Computed values

Pd (palladium) (#225) / RPBE / atomic volume: 15.8 Å³ per atom [experimental value: volume 14.71 Å³/atom (diffraction)]
IrSe2 (iridium diselenide) (#62) / r²SCAN / atomic volume: 19.8 Å³ per atom [experimental value: volume 19.35 Å³/atom (diffraction)]
Pr3Ga3Ge2O10S3 (P-62c) / LAK / atomic volume: 16.0 Å³ per atom
rhombohedral bismuth iodide / BEEF-vdW / atomic volume: 49.7 Å³ per atom [experimental value: volume 42.23 Å³/atom (diffraction)]
stannite Cu2ZnGeSe4 (I-42m) / OFR2 / atomic volume: 21.3 Å³ per atom [experimental value: volume 21.73 Å³/atom (diffraction)]
rock-salt rubidium bromide (#225) / vdW-DF-cx / atomic volume: 40.9 Å³ per atom [experimental value: volume 40.65 Å³/atom (diffraction)]
KYbW2O8 (KYbW) (#15) / PBE+U / atomic volume: 13.5 Å³ per atom
antifluorite K2O (Fm-3m) / HSEsol / atomic volume: 20.8 Å³ per atom [experimental value: volume 22.22 Å³/atom (diffraction)]
C15 HfCo2 / GGA-PBE / atomic volume: 13.6 Å³ per atom [experimental value: volume 13.68 Å³/atom (diffraction)]
SrB6 (strontium hexaboride) (#221) / r2SCAN-L / atomic volume: 10.5 Å³ per atom
L21 Pd2HfGa / HSE06+D3 / atomic volume: 15.6 Å³ per atom
theta-CuAl2 (I4/mcm) / optB86b-vdW / atomic volume: 14.7 Å³ per atom [experimental value: volume 14.96 Å³/atom (diffraction)]
Cd4P2I3 (#61) / OFR2 / atomic volume: 28.6 Å³ per atom [experimental value: volume 28.83 Å³/atom (diffraction)]
LaAl (#63) / MS2 / atomic volume: 25.9 Å³ per atom
pyrite-type nickel diselenide / PET-OMat (a learned potential that was trained on PBE), at its own relaxed structure and not DFT's / atomic volume: 17.5 Å³ per atom [experimental value: volume 17.67 Å³/atom (diffraction)]
D022 tantalum trialuminide / GGA-PBE / atomic volume: 15.9 Å³ per atom [experimental value: volume 15.75 Å³/atom (293 K, diffraction)]
chalcopyrite ZGP (#122) / MS2 / atomic volume: 19.7 Å³ per atom [experimental value: volume 20.05 Å³/atom (diffraction)]
Ni2MnIn (#225) / revPBE+D3 (remark: D3 may have made this false) / atomic volume: 13.4 Å³ per atom [experimental value: volume 13.96 Å³/atom (diffraction)]
tetradymite-type Sb2Te2Se (R-3m) / LAK / atomic volume: 34.4 Å³ per atom [experimental value: volume 30.32 Å³/atom (302 K, diffraction)]
orthorhombic calcium metagermanate perovskite / MS2 / atomic volume: 10.3 Å³ per atom [experimental value: volume 10.32 Å³/atom (diffraction)]
spinel cadmium chromium selenide / rev-vdW-DF2 / atomic volume: 22.4 Å³ per atom [experimental value: volume 22.12 Å³/atom (diffraction)]
B2 YRh (#221) / GGA-PBEsol / atomic volume: 19.4 Å³ per atom [experimental value: volume 19.77 Å³/atom (diffraction)]
rhombohedral S (R-3) / r²SCAN / atomic volume: 25.4 Å³ per atom [experimental value: volume 24.10 Å³/atom (diffraction)]
zhangpeishanite (barium fluoride chloride) / PBE0 / atomic volume: 23.6 Å³ per atom [experimental value: volume 23.25 Å³/atom (diffraction)]
zincite (zinc(II) oxide) / revTPSS / atomic volume: 12.1 Å³ per atom [experimental value: volume 11.90 Å³/atom (293 K, diffraction)]
trigonal tellurium (#152) / optB88-vdW / atomic volume: 34.6 Å³ per atom [experimental value: volume 33.94 Å³/atom (diffraction)]
SrSn2Se4 (#43) / r²SCAN (remark: it relaxed far from the starting structure) / atomic volume: 31.2 Å³ per atom [experimental value: volume 28.99 Å³/atom (293 K, diffraction)]
IrO2 (iridium dioxide) (#136) / revPBE+D3 / atomic volume: 10.7 Å³ per atom [experimental value: volume 10.68 Å³/atom (diffraction)]
Ti3O5(OH)2 (C2/m) / revPBE / atomic volume: 12.7 Å³ per atom [experimental value: volume 11.31 Å³/atom (300 K, diffraction)]
phenakite (beryllium silicate) / MS2 / atomic volume: 8.8 Å³ per atom [experimental value: volume 8.82 Å³/atom (diffraction)]
NbFeSb (niobium iron antimonide) (#216) / vdW-DF2 / atomic volume: 19.0 Å³ per atom
1T-germanium diiodide / OFR2 / atomic volume: 35.1 Å³ per atom [experimental value: GeI2 (P-6m2): volume 32.94 Å³/atom (diffraction)]